Computed values

Formula, Symmetry, System, Theory, Remark, Result, observed
Ti2CSe2, I4/mmm, constrained to the Ti2CS2 lattice, DFT-r2SCAN, -, calculated bandgap energy 0.00 eV, -
Heusler Rh2CuSn, Fm-3m, -, PET-OMat-S (machine-learned potential), -, isotropic aggregate VP 4.921 km s⁻¹; shear sound speed (polycrystalline) 2.462 km s⁻¹; Debye temperature from elastic constants 333.5 K, -
AuCu3Sn4, P-3m1, -, DFT-PBE, -, calculated bandgap energy 0.00 eV, -
TaMo3S6Se2, Pm, "biaxial ε∥ = +2%, (001) plane", optB88-vdW, doubtful, mean density of states in a window of roughly ±0.4 eV centred on EF 0.243 states/eV per atom, -
Ag2BiS3, P21/c, -, DFT-PBEsol, -, density 6.186 g/cm³; mean distance to the closest neighbouring atom 2.424 Å; lattice constant a 6.887 Å; unit-cell parameter b 6.900 Å; lattice parameter c 13.61 Å; β (conventional cell) 120.1 °, -
ScInBN3, P3m1, -, DFT-PBE, -, harmonic average of the effective mass of holes over crystal directions 0.643 m_e, -
AlB2-type ZrB2, P6/mmm, uniaxially strained by +2.4% along [11-20], DFT (LDA), -, mean density of states in a window of roughly ±0.2 eV centred on EF 0.109 states/eV per atom, -
VNb2TaO8, Cmm2, -, DFT-r2SCAN, -, lattice constant a 6.700 Å; unit-cell parameter b 6.763 Å; lattice parameter c 6.127 Å; density 6.528 g/cm³; mean distance to the closest neighbouring atom 1.997 Å; d_min(V–first shell) 2.030 Å, -
AuSbS2, C2/m, -, DFT-PBE, -, lattice constant a 7.016 Å; unit-cell parameter b 3.862 Å; lattice parameter c 7.347 Å; density 7.224 g/cm³; mean distance to the closest neighbouring atom 2.630 Å; β (conventional cell) 117.8 °, -
Hf2ZrTiN4, P2/m, "biaxial ε∥ = +2%, (100) plane", DFT-PBEsol, -, largest Zr–ligand distance in the first coordination shell 2.270 Å; (100) out-of-plane strain -1.570 %, -
Ga2SeS, P3m1, -, DFT (LDA), doubtful: it includes the strain energy of another functional's geometry, ΔHf -0.65 eV per atom, -
K2FeNiF6, Pbam, -, PBE+U, -, magnetization M 0.00 μB/atom, -
InGa2P3, Imm2, -, DFT-PBEsol, -, lattice constant a 3.936 Å; unit-cell parameter b 11.83 Å; lattice parameter c 5.596 Å; density 4.425 g/cm³; mean distance to the closest neighbouring atom 2.381 Å, -
Sn3Si2GeSe12, P1, -, HSE06@PBE, -, calculated lowest direct band-gap energy E_dir 1.809 eV, -
CdZnO2, P3m1, "biaxial ε∥ = +0.5%, (0001) plane", MACE-MPA-0 (machine-learned potential), -, E_strain 0.323 meV/atom; mean in-plane stress σ∥ (positive = tensile) 0.710 GPa, -
Sn2Ge2SSe3, Pm, -, DFT (LDA), doubtful: it includes the strain energy of another functional's geometry, ΔHf -0.34 eV per atom, -
LaLuTa2O8, C2, -, DFT-PBE, -, cell volume per atom 13.0 Å³ per atom, -
ZnTe, F-43m, -, DFT-HSE06, -, calculated bandgap energy 1.98 eV, band gap 2.39 eV (2 K)
SnZrTe4, -, 2D slab, DFT-PBE, -, mean density of states in a window of roughly ±0.2 eV centred on EF 0.345 states/eV per atom, -
CdCl2, -, sheet, PBE+D3, -, electron affinity χ 4.16 eV, -
Ga5AlN5As, Cm, -, DFT-PBEsol, -, mean density of states in a window of roughly ±0.4 eV centred on EF 0.048 states/eV per atom, -
Ti3W3Al2C4, P3m1, -, PET-OMat-S (machine-learned potential), -, cell volume per atom 12.3 Å³ per atom, -
PdPtGeSi, Pm, -, PET-OMat-S (machine-learned potential), -, compression modulus 144 GPa, -
Pb2TiSnO6, Pmm2, constrained to the Pb2ZrSnO6 lattice, DFT-PBEsol, -, me* 0.46 m_e, -